A-type Y2O3 | DFT-r2SCAN | calculated energy gap 4.7 eV; vs experiment: Y2O3 (Ia-3): band gap = 5.5 eV
Cu4YBa2O8 in Cmmm, no. 65 | r²SCAN+Gutzwiller | quasiparticle mass renormalisation m*/m_DFT within the Gutzwiller approximation (GA) 1.08 | r.m.s. on-site magnetic moment per Cartesian component at the largest-moment site (Gutzwiller method) 0.845 μ_B
SrSiO3 in P-1 | DFT-r2SCAN | formation energy -3.3 eV/atom; vs experiment: SrSiO3 (C2/c): formation enthalpy = -1633 kJ/mol (298 K, Kubaschewski's thermochemical tables)
Hf2ZnAl3 in R-3m | DFT-r2SCAN | ρ 8.33 g/cm³ | energy above the convex hull of competing phases -27 meV atom⁻¹ | atomisation energy per atom 4.69 eV/atom | Fermi-level density of states 0.33 per eV per atom
full-Heusler AlFeCo2 | PBEsol+DMFT at 600 K with a fixed double counting, paramagnetic | DMFT spectral gap in the paramagnetic state 0.0 eV | largest equal-time local moment along one axis in DMFT 2.78 μ_B | largest PM-state long-lived site magnetic moment along one axis calculated with DMFT 2.60 μ_B
TaFeMn2O6 in R3, no. 146 | r²SCAN+U | bulk elastic modulus 168 GPa
Ga3Fe2Mn4 in P-3m1, no. 164 | DFT-r2SCAN | bulk elastic modulus 96 GPa
Cd3Mg2TeS4 in Cmc2_1, no. 36, light: lamp, lifetime: 1, gap: HSE06, bands: semilocal | AMSET (on r²SCAN's bands) | μe in the photovoltaic cell 162.3 cm² V⁻¹ s⁻¹ | hole mobility in the cell 7.9 cm² V⁻¹ s⁻¹